Computed values

rutile manganous fluoride by HSEsol -> bulk modulus B_0 99 GPa [measured: bulk modulus 88.8 GPa (rutile, 300 K, adiabatic, Hill average of single-crystal constants, pulse ultrasonic)]
caesium silver bismuth chloride double perovskite (space group Fm-3m), on the r2SCAN+rVV10 structure by HSE -> calculated band gap E_g 2.76 eV [measured: band gap 2.77 eV (cubic double perovskite, powder, optical absorption)]
La3Te4 (space group I-43d) by r²SCAN -> a 9.722 angstrom [measured: a = 9.626 Å (cubic Th3P4 type, 300 K, powder XRD Rietveld)]
β-brass (CuZn) by DFT-LDA -> bulk modulus B_0 156 GPa [measured: bulk modulus 116.2 GPa (298 K, adiabatic)]
KTP-type RTP by rev-vdW-DF2 -> a 13.007 angstrom, lattice constant b 6.535 angstrom, c-axis lattice parameter 10.576 angstrom [measured: a = 12.963, b = 6.503, c = 10.562 Å (293 K, diffraction, on the paper's own axes)]
zinc-blende ZnS (space group F-43m) by r²SCAN -> bulk modulus B_0 79 GPa [measured: bulk modulus 77.6 GPa (zincblende)]
magnesium chromite (MgCr₂O₄) (space group Cmcm) by r2SCAN+U -> Cr spin moment 2.38 Bohr magnetons [measured: MgCr2O4 (I41/amd): ordered moment 1.94 μB (for Cr, neutron diffraction)]
strontium gallium sulfide (SrGa₂S₄) (space group Fddd), on the r2SCAN structure by an optimally tuned hybrid with spin-orbit coupling -> calculated smallest valence-to-conduction band separation at the same k-point 4.72 eV
aluminate sodalite Ca₄Al₆WO₁₆ (space group I-43m) by PBE+U -> formation energy -3.18 eV per atom
CuAl2-type iron hemiboride by r2SCAN+rVV10 -> binding energy per atom relative to free atoms 5.64 eV per atom
cuprous hydride (CuH) (space group P6₃mc) by r2SCAN0 -> V/N 8.0 Å^3/atom [measured: volume 8.36 Å³/atom (diffraction)]
lithium gadolinium tetrafluoride (LiGdF₄) (space group I4₁/a) by revPBE+D3 -> bulk modulus B_0 76 GPa [measured: bulk modulus 76 GPa (Birch-Murnaghan fit)]